First-principles data

When ZrPd2Cu in I4/mmm (on the lattice of ZrPd2Au) is calculated with r²SCAN, the electron-phonon resistivity at 300 K is 15 uOhm cm.
In the lab, unstrained ZnTe (F-43m) shows a volume of 28.08 Å³/atom (diffraction). When cubic zinc telluride (under biaxial strain of -1% in the (001) plane) is calculated with r²SCAN, the volume per atom is 28 Å³/atom.
We ran GGA-PBEsol on ZnSnPb<sub>2</sub>Se<sub>4</sub> in Pm, no. 6 (constrained to the Pb<sub>2</sub>SnZnS<sub>4</sub> lattice) (remark: doubtful) and found that its mean clamped-ion dielectric constant is 12.82 and its polarization-averaged long-wavelength refractive index is 3.581.
We ran N12 on CaBa<sub>2</sub>Se<sub>3</sub> in P-3m1, no. 164 (constrained to the Ba<sub>2</sub>CaS<sub>3</sub> lattice) and found that its calculated E<sub>g</sub> is 1.6 eV.
We ran HSE06 on HfAg5 in P4/mmm and found that its calculated E<sub>g</sub> is 0.0 eV.
Experimentally, ReO3 (Pm-3m) has a plasma energy of 5.5 eV (by Drude analysis of optical data, on a bulk sample). Experimentally, unstrained ReO3 (Pm-3m) has a plasma energy of 5.5 eV. When cubic rhenium trioxide (+0.5% uniaxial strain parallel to [111]) is calculated with r²SCAN, the density of states N(E) averaged over approximately E<sub>F</sub> ± 0.2 eV is 0.216 states/eV per atom, the average v<sub>F</sub> is 8.854 10⁵ m/s, the Drude plasma energy ħω_p averaged over directions is 5.851 eV, the intraband plasma frequency ω<sub>p</sub> (E ∥ ab) is 5.832 eV, the ħω_p,c is 5.889 eV and the directionally averaged resistivity–mean free path product is 13.02 10⁻¹⁶ Ω m².
We ran r²SCAN on Si<sub>7</sub>C in P-4m2, no. 115 (under biaxial strain of +1% in the (001) plane) and found that its strain perpendicular to the (001) plane is -0.708 %.
We ran GW (G₀W₀@HSE06) on Ta<sub>2</sub>Ba<sub>2</sub>O<sub>7</sub> in Imma, no. 74 (+3.6% shear, axes [001] and [010]) and found that its calculated E<sub>g</sub> is 4.9 eV.
We ran HSE12s on A15 V<sub>3</sub>Ge in Pm-3n, no. 223 (-0.5% uniaxial strain parallel to [001]) and found that its density of states N(E) averaged over approximately E<sub>F</sub> ± 0.2 eV is 0.816 states/eV per atom, its total energy per atom referenced to zero strain is -1.395 meV atom⁻¹ and its uniaxial stress σ (positive in tension) is 0.783 GPa.
When CuAuCl<sub>6</sub> in R-3, no. 148 is calculated with r²SCAN, the calculated direct gap E<sub>g</sub>,dir is 0.228 eV.
When ZnNaRbS<sub>2</sub> in C2/c, no. 15 is calculated with DD-r2SCANH+SOC, the calculated E<sub>g</sub> is 4.5 eV.
When LuBaO<sub>6</sub>Br in P312, no. 149 is calculated with GGA-PBEsol, the softest optical mode frequency at q = 0 (negative if unstable) is 35.40 1/cm.
When ZrMg<sub>2</sub>SO<sub>3</sub> in Cm, no. 8 is calculated with r²SCAN, the volume per atom is 15 Å³/atom.
Measurements on HfSe2 (P-3m1) find a smallest direct gap of 2.02 eV (1T, reflectivity). When 1T-hafnium diselenide in P-3m1, no. 164 is calculated with PBE0, the calculated direct gap E<sub>g</sub>,dir is 2.912 eV.
We ran r²SCAN on In3Ga2P4Sb in R3m and found that its softest optical mode frequency at q = 0 (negative if unstable) is 29.91 1/cm.
When Cs2SnCl2I2 in I4/mmm (+1.6% biaxial strain in the (100) plane, other dimensions held) is calculated with LDA, the total energy per atom referenced to zero strain is 2.813 meV atom⁻¹ and the average in-plane stress (tensile positive) is 0.694 GPa.
We ran r²SCAN on ZnAu<sub>2</sub>Y<sub>3</sub> in P4/mmm, no. 123 and found that its volume per atom is 23 Å³/atom.
We ran HSE06 on AgPtLa<sub>2</sub> in P4/mmm, no. 123 and found that its calculated E<sub>g</sub> is 0.0 eV.
We ran GGA-PBEsol on Bi<sub>2</sub>Ti<sub>4</sub>Sb<sub>5</sub>As in Amm2, no. 38 (under biaxial strain of +2.4% in the (010) plane, other dimensions fixed) (remark: without LO-TO splitting) and found that its maximum zone-center phonon frequency (no LO-TO splitting) is 254 1/cm.
We ran OFR2 on Al<sub>2</sub>GaW in I4/mmm, no. 139 and found that its E<sub>form</sub> is 0.0 eV atom⁻¹.
When AlNiRuNb in I-4m2, no. 119 is calculated with HSE06, the K<sub>0</sub> is 222 GPa.
When Ba4PtPd in C2/m is calculated with PET-OMat-S (machine-learned potential), the E<sub>form</sub> is -0.5 eV atom⁻¹.
We ran LDA on Ca<sub>2</sub>SrBaO<sub>2</sub>Se<sub>2</sub> in P3m1, no. 156 (constrained to the BaSrCa<sub>2</sub>O<sub>2</sub>S<sub>2</sub> lattice) and found that its calculated direct gap E<sub>g</sub>,dir is 2.780 eV.
We ran HISS on barium iron tantalate in Fm-3m, no. 225 (remark: not the ground state) and found that its max. atomic spin moment m<sub>s</sub> is 4.280 μB.